* lead(II) titanate (Amm2): HSE06 enthalpy of formation -2.36 eV atom⁻¹ [experiment: PbTiO3 (distorted CaTiO3 type, P4mm): formation enthalpy -286.5 kcal/mol (298 K)]
* NaPaO$_{3}$ (R$\bar{3}$): r²SCAN enthalpy of formation -3.24 eV atom⁻¹
* 12R-plumbous iodide: rev-vdW-DF2 enthalpy of formation -0.63 eV atom⁻¹ [experiment: PbI2 (P-3m1): formation enthalpy -175.5 kJ/mol (standard enthalpy quoted from a thermochemical table)]
* La$_{3}$MgON$_{3}$ (R3m): r²SCAN enthalpy of formation -1.80 eV atom⁻¹
* Cd$_{4}$AsSe$_{2}$Cl (Pmn2$_{1}$): r²SCAN enthalpy of formation -0.67 eV atom⁻¹
* CsTl(NO$_{3}$)$_{2}$ (P$\bar{6}$m2): r²SCAN enthalpy of formation -0.79 eV atom⁻¹
* Ti$_{3}$O$_{4}$F$_{2}$ (P4/mmm): r2SCAN+rVV10 enthalpy of formation -3.40 eV atom⁻¹
* Na$_{2}$Zn(CO$_{3}$)$_{2}$ (R$\bar{3}$): r²SCAN enthalpy of formation -1.74 eV atom⁻¹
* Rb$_{3}$C$_{6}$H$_{2}$ (R$\bar{3}$m): r2SCAN+rVV10 enthalpy of formation -0.13 eV atom⁻¹
* CeRuH$_{3}$ (Pm$\bar{3}$m): r²SCAN enthalpy of formation -0.46 eV atom⁻¹
* MgPd$_{4}$Al$_{3}$ (Im$\bar{3}$m): r²SCAN enthalpy of formation -0.87 eV atom⁻¹
* CaY2Al2 (Pmmn), no spin: r²SCAN enthalpy of formation -0.34 eV atom⁻¹
* Tl$_{3}$(BH$_{4}$)Br$_{2}$ (Imm2): r2SCAN+rVV10 enthalpy of formation -0.41 eV atom⁻¹
* GeBrCl (Pm): optB86b-vdW enthalpy of formation -0.74 eV atom⁻¹
* BaW$_{2}$TeO$_{9}$ (P2$_{1}$): r²SCAN enthalpy of formation -2.28 eV atom⁻¹
* strontium monoaluminate (I422): r²SCAN enthalpy of formation -3.08 eV atom⁻¹ [experiment: SrAl2O4 (α, P21): formation enthalpy -2338.9 kJ/mol (298 K)]
* AuRhS$_{2}$ (C2/m): r²SCAN enthalpy of formation -0.42 eV atom⁻¹
* La$_{4}$Ac (Cmcm): r2SCAN+rVV10 enthalpy of formation 0.00 eV atom⁻¹
* TaTe$_{4}$I (P$\bar{1}$): r2SCAN+D4 enthalpy of formation -0.32 eV atom⁻¹
* Sc$_{5}$Tl$_{3}$ (I4/mcm): r²SCAN enthalpy of formation -0.33 eV atom⁻¹
* NaCl-type copper monobromide: PBEsol enthalpy of formation -0.06 eV atom⁻¹ [experiment: CuBr (F-43m): formation enthalpy -105 kJ/mol (single crystal, 298.15 K)]
* LiVWO6 (R3): r2SCAN+rVV10 enthalpy of formation -2.43 eV atom⁻¹
* AgI (Fm-3m): r2SCAN+rVV10 enthalpy of formation -0.26 eV atom⁻¹ [experiment: AgI (phase not stated): formation enthalpy -61.84 kJ/mol (298 K)]
* Ta2Nb3 (I4/mmm): r²SCAN enthalpy of formation 0.00 eV atom⁻¹
* YPt$_{3}$P (P4mm): r²SCAN enthalpy of formation -1.10 eV atom⁻¹
* Th$_{3}$IrGa$_{5}$ (P$\bar{6}$2m): r²SCAN enthalpy of formation -0.71 eV atom⁻¹
* IrCuBe$_{2}$ (P4/mmm): r²SCAN enthalpy of formation -0.45 eV atom⁻¹
* Al2O3 (Pbcn): PBEsol enthalpy of formation -3.01 eV atom⁻¹ [experiment: Al2O3 (phase not stated): formation enthalpy -1676 kJ/mol (298.15 K)]
* Be4AlAsSe4 (I-4): r2SCAN+rVV10 enthalpy of formation -0.78 eV atom⁻¹
* 1T'''-MoS2 (P31m): r2SCAN+D4 enthalpy of formation -0.81 eV atom⁻¹ [experiment: MoS2 (P63/mmc): formation enthalpy -276 kJ/mol]
* Ca$_{2}$MgCuSb$_{4}$ (P$\bar{4}$m2): PBEsol enthalpy of formation -0.57 eV atom⁻¹
* SrRuH8 (P21/m): r2SCAN+rVV10 enthalpy of formation -0.32 eV atom⁻¹